DFT results

Task: estimate the PBE+U result for Sr4Fe2In2O9 (Fmmm).
Answer: mean atomic volume 16.4 Å3/atom

Q: What does DFT (PBE) give for tetragonal Ge2ZrHfO6 (P4/mmm, tetragonal) (remark: doubtful)?
A: The direction-averaged hole mass mh (harmonic mean) is 1.665 m₀.

Q: What does DFT-LDA give for zinc-blende SiGe (at 4 GPa)?
A: The mean atomic volume is 19.8 Å3/atom.

Task: estimate the DFT (PBEsol) result for tetragonal vanadium tantalum oxide (VTaO4) (I-4m2, tetragonal) (-3% biaxial strain in the (110) plane).
Answer: mean atomic volume 11.7 Å3/atom

Q: What does PET-OMat-S (machine-learned potential) give for orthorhombic SnPbSTe (Pmmn, orthorhombic) (-1.2% uniaxial strain along [001])?
A: The mean atomic volume is 29.9 Å3/atom.

Q: What does DFT (PBEsol) give for TiO2 (P3221) (remark: without LO-TO splitting)?
A: The top zone-centre optical mode is 975 cm-1.
As measured, TiO2 (rutile, P42/mnm) has a highest zone-centre phonon of 826 cm⁻¹ (B2g, highest Raman-active mode).

Task: estimate the DFT-LDA result for rhombohedral Al5P3AsSb (R3m, rhombohedral) (remark: doubtful: the gap is so narrow that the bands may be crossed or inverted).
Answer: calculated bandgap energy 0.08 eV

Task: estimate the PET-OMAD-S+D3(BJ) (machine-learned potential) result for hexagonal magnesium sulphide (P63mc, hexagonal) (+1.2% biaxial strain in the (0001) plane).
Answer: strain energy 1.707 meV atom⁻¹ and average in-plane stress (σxx + σyy)/2 (tensile > 0) 1.022 GPa

Q: What does DFT (PBEsol) give for tetragonal sodium lanthanum neodymium oxide (Na2LaNdO4) (I-4m2, tetragonal) (+3% uniaxial strain along [110], other dimensions held)?
A: The average distance from each atom to its closest neighbor is 2.397 Å, the smallest first-neighbour distance of oxygen is 2.352 Å and the largest O–ligand distance in the first coordination shell is 2.432 Å.

Q: What does HSE06 hybrid DFT give for epsilon-FeSi (P213) (remark: doubtful: the step to a band edge, which was taken from another method's bands, may not hold here)?
A: The calculated lowest direct band-gap energy E_dir is 1.433 eV.
In experiments on it, the smallest direct gap is 0.08 eV (single crystal, 4.2 K, infrared reflectivity and THz spectroscopy).

Q: What does DFT (PBEsol) give for hexagonal scandium mononitride (P63mc, hexagonal) (on the lattice of InN) (remark: without LO-TO splitting)?
A: The top zone-centre optical mode is 520 cm-1.
Experiment gives ScN (Fm-3m) a highest zone-centre phonon of 340.7 cm⁻¹ (film, spectroscopic ellipsometry).

Task: estimate the MS2 result for a two-dimensional structure of GST124 (-0.75% biaxial strain in its plane) (remark: doubtful).
Answer: VBM depth below vacuum 4.51 eV

Task: estimate the r2SCAN meta-GGA result for orthorhombic HfSnSi2O8 (Imm2, orthorhombic) (+1.6% biaxial strain in the (001) plane).
Answer: direction-averaged hole mass mh (harmonic mean) 1.712 m₀, strain energy 5.403 meV atom⁻¹ and average in-plane stress (σxx + σyy)/2 (tensile > 0) 5.608 GPa

Q: What does DFT (PBEsol) give for monoclinic Ba4P2FCl (C2/m, monoclinic)?
A: The mean atomic volume is 31.6 Å3/atom.

Q: What does DFT (PBE) give for tetragonal In2CO (P4/mmm, tetragonal)?
A: The lattice parameter along the a axis is 3.439 Å, the cell parameter along the c axis is 4.648 Å, the density is 7.783 g cm⁻³, the average distance from each atom to its closest neighbor is 2.324 Å, the smallest first-neighbour distance of carbon is 2.324 Å and the largest C–ligand distance in the first coordination shell is 2.432 Å.

Task: estimate the DFT (PBE) result for cubic indium(III) fluoride (Pm-3m, cubic) (remark: without LO-TO splitting).
Answer: top zone-centre optical mode 512 cm-1

Task: estimate the DFT (PBEsol) result for Ti2NbCP2 (P3m1).
Answer: D(E) averaged from about 0.2 eV below to about 0.2 eV above EF 0.594 states/eV per atom

Q: What does DFT (PBEsol) give for cubic Cd2MgTeO6 (Fm-3m, cubic)?
A: The mean atomic volume is 11.7 Å3/atom.

Q: What does PET-OMat-S (machine-learned potential) give for tetragonal HfZr2Fe intermetallic (P4/mmm, tetragonal)?
A: The lowest optical phonon frequency at Γ (imaginary shown as negative) is 91.97 cm-1.

Q: What does MACE-MPA-0 (machine-learned potential) give for trigonal lanthanum aluminum oxide (P3m1, trigonal)?
A: The mean atomic volume is 13.8 Å3/atom.
In experiments on LaAlO3 (Pm-3m), the volume is 11.08 Å³/atom (diffraction).

Q: What does SevenNet-l3i5 (machine-learned potential) give for cubic PbZrO3 (Pm-3m)?
A: The relative energy E_rel (reference: Amm2 structure) is 50.18 meV atom⁻¹.

Q: What does PET-MAD-S 1.6 (machine-learned potential) give for trigonal PbSi3C2Ge2 (P3m1, trigonal)?
A: The mean atomic volume is 17.7 Å3/atom.

Q: What does PET-MAD-S 1.6 (machine-learned potential) give for NaMgAs (P4/nmm) (+0.75% uniaxial strain along [001])?
A: The mean atomic volume is 22.8 Å3/atom.
In the lab, unstrained NaMgAs (P4/nmm) shows a volume of 23.18 Å³/atom (diffraction).

Task: estimate the B3LYP result for monoclinic copper indium gallium oxide (Cu2InGaO4) (P2/m, monoclinic) (-3% uniaxial strain along [100], other dimensions held).
Answer: calculated lowest direct band-gap energy E_dir 2.748 eV